Calculations on ilmenite-type cadmium metagermanate with optB86b-vdW yield a formation enthalpy of -1.59 eV per atom.

Calculations on trigonal MnBaTeO₆ (space group P312) with Boltzmann equation in r2SCAN yield a coherence fraction κ_C/(κ_P + κ_C) at 300 K from r2SCAN BTE calculations of 1.74 % and a mean phonon Γ/ω at 300 K (r2SCAN BTE) of 0.90 %.

Calculations on monoclinic Cs₃BAsP (space group Cc) with r2SCAN yield a bulk modulus B of 15 GPa.

With G0W0@r2SCAN, we obtain for tetragonal Cu₂Nb₃ (space group I4/mmm) a G0W0 quasiparticle lifetime of electrons 2 eV above the Fermi level of 7.1 fs, a mean free path for inelastic scattering of 2 eV electrons at the G0W0 level of 2.1 nm, a mean free path for inelastic scattering of 5 eV electrons at the G0W0 level of 0.6 nm, a τ_h at 2 eV (G₀W₀) of 6.3 fs and an inelastic mean free path (IMFP) of 2 eV holes from G₀W₀ of 1.62 nm.

With r2SCAN+rVV10, we obtain for a (101̄0)-oriented WC-type zirconium monotelluride surface a specific surface energy of 1.50 J m⁻².

Calculations on a (011̄4)-oriented trigonal Cd₃Te₂S surface (space group P3m1) with r2SCAN yield a specific surface energy of 0.27 J m⁻².

With optB86b-vdW, we obtain for trigonal Bi₄SnPo₇ (space group P3̄m1) a crystallographic density D_x of 9.22 g/cm³ and a decomposition energy (negative if stable) of 3 meV/atom.

With HSE06, we obtain for rocksalt radium selenide (space group Fm3̄m) a calculated E_g^dir of 3.12 eV.

With r2SCAN, we obtain for Nb2FeCo3 (space group P63/mmc) a modulus of rigidity (G) of 73 GPa and a modulus of elasticity of 193 GPa.

Calculations on triclinic TiHf₃Sr₄O₁₂ (space group P1̄) with PBE0 yield an average volume per atom of 13.2 A^3/atom.

Calculations on the (311) surface of BiMg2O4 (space group Fd-3m) with r2SCAN yield a specific surface energy of 0.90 J m⁻².

Calculations on alpha-germanium selenide with HSE06 yield a calculated E_g of 1.10 eV. Experiment gives it a band gap of 1.0 eV (single crystal, optical absorption).

Calculations on tetragonal InMoZr₂ (space group P4/mmm) with r2SCAN yield an average volume per atom of 20.4 A^3/atom.

Calculations on C15 Pd₂Sr with r2SCAN yield a formation enthalpy of -0.66 eV per atom.

With r2SCAN, we obtain for monoclinic TiMoP₃O₁₂ (space group Cc) a net spin moment of 0.06 μ_B/atom.

With strained cells' levels (r2SCAN, without spin-orbit coupling), we obtain for tetragonal BeCu₂SiTe₄ (space group I4̄2m) a CBM deformation potential E_def of 3.4 eV.

Calculations on orthorhombic CdCu₂SiTe₂Se₂ (space group Fmm2) with Boltzmann equation in r2SCAN+rVV10 yield a coherence fraction κ_C/(κ_P + κ_C) at 300 K from r2SCAN BTE calculations of 3.27 %, a κ_L,max/κ_L,min at 300 K (r2SCAN, BTE) of 1.23, a lowest directional κ_L at 300 K (r2SCAN, phonon BTE) of 2.79 W m-1 K-1, a mean phonon Γ/ω at 300 K (r2SCAN BTE) of 2.83 % and a BTE-calculated mean phonon thermal conductivity κ_ph at 300 K using the r²SCAN functional of 3.19 W m-1 K-1.

Calculations on monoclinic MgLa₂GeO₆ (space group P2₁/c) (temperature: 300) with r2SCAN yield a max. principal κ_L (300 K, BTE, r2SCAN) of 4.09 W m-1 K-1, an isotope-pure κ_ph at T = 300 K, averaged over directions (BTE, r2SCAN) of 3.62 W m-1 K-1, a 4-phonon to total scattering rate ratio for heat-carrying modes (phonon BTE, r2SCAN, 300 K) of 11.5 %, a cutoff MFP giving half of the total lattice thermal conductivity at 300 K by the BTE with the r2SCAN meta-GGA of 16.9 nm, a κ_lat along the a axis at 300 K from the phonon Boltzmann equation in r2SCAN of 3.94 W m-1 K-1 and a lattice thermal cond. κ_latt ∥ b (T = 300 K, r2SCAN, Boltzmann eq.) of 4.09 W m-1 K-1.

With r2SCAN, we obtain for a (211)-oriented half-Heusler SnAuMg surface a specific surface energy of 0.96 J m⁻².

With r2SCAN, we obtain for Cd4BeSe5 (space group I-4) a calculated E_P at the smallest direct gap of 10.53 eV.

Calculations on orthorhombic TaBa₃Sb₃O (space group Pnma) with r2SCAN's bands fitted to HSE06's (with spin-orbit coupling) yield an E_CBM − E_VBM of the bands used (HSE06+SOC) of 1.18 eV.

With r2SCAN+rVV10, we obtain for a (0001)-oriented rhombohedral Sn₂CaAs₂ surface (space group R3̄m) a specific surface energy of 0.34 J m⁻².

Calculations on a (101̄1)-oriented hexagonal In₃MgSc₅ surface (space group P6₃/mcm) with PBEsol (remark: perhaps lowered by a distortion) yield a specific surface energy of 1.40 J m⁻².

With r2SCAN, we obtain for rhombohedral ScCuSe₂ (space group R3m) a formation enthalpy of -1.28 eV per atom.